{"formula": "monoclinic AsSe2", "sg": "C2", "xc": "r2SCANh", "computed band gap [eV]": 2.0}
{"formula": "orthorhombic ordered Ga0.8Al0.2Sb", "sg": "Imm2", "xc": "hybrid DFT (HSE06)", "computed band gap [eV]": 1.1, "lab value": "Ga0.8Al0.2Sb (alloy, F-43m): band gap 0.94 eV (300 K, cast ingot, p-type 8.6e17 to 2.8e18 cm-3, optical)"}
{"formula": "monoclinic Sr3MoN4", "sg": "C2/c", "xc": "DFT (r2SCAN)", "computed band gap [eV]": 2.4}
{"formula": "triclinic Hf3SnO8", "sg": "P1", "xc": "hybrid DFT (HSE06)", "computed band gap [eV]": 5.4}
{"formula": "rhombohedral LaReN3", "sg": "R-3c", "xc": "optB86b-vdW", "computed band gap [eV]": 0.0}
{"formula": "orthorhombic Al5As3S3", "sg": "Pmm2", "xc": "G0W0 with spin-orbit coupling", "computed band gap [eV]": 2.8}
{"formula": "Zn2TaN3", "sg": "Cmc21", "xc": "hybrid DFT (HSE06)", "computed band gap [eV]": 3.5, "lab value": "Zn2TaN3 (alloy, P63mc): band gap 2.4 eV (film, UV-Vis absorption)"}
{"formula": "monoclinic WSeCl3", "sg": "C2/m", "xc": "hybrid DFT (HSE06)", "computed band gap [eV]": 2.4}
{"formula": "Mg2Si2SbP3", "sg": "C2", "xc": "G0W0 with spin-orbit coupling", "computed band gap [eV]": 1.8}
{"formula": "double perovskite Sr2YSbO6", "xc": "DD-r2SCANH with spin-orbit coupling", "computed band gap [eV]": 7.2}
{"formula": "Cd2SiS4", "sg": "I-42m", "xc": "hybrid DFT (HSE06)", "computed band gap [eV]": 3.2}
{"formula": "monoclinic Hg3HfSe2Cl6", "sg": "P21/c", "xc": "hybrid DFT (HSE06)", "computed band gap [eV]": 4.0}
{"formula": "tetragonal Mg30ZnNiO32", "sg": "P4/mmm", "xc": "r2SCAN+U", "computed band gap [eV]": 4.0}
{"formula": "marcasite-type NiAs2", "xc": "DFT (r2SCAN)", "computed band gap [eV]": 0.0, "lab value": "band gap 0.05 eV (β, rammelsbergite, marcasite type, ceramic, thermal gap, approximate, from data at 400-500 K, resistivity vs temperature)"}
{"formula": "tetragonal Sr4Bi2O", "sg": "I4mm", "xc": "DFT (r2SCAN)", "computed band gap [eV]": 1.3}
{"formula": "rhombohedral TiNb2C2", "sg": "R-3m", "xc": "DFT (PBEsol)", "computed band gap [eV]": 0.0}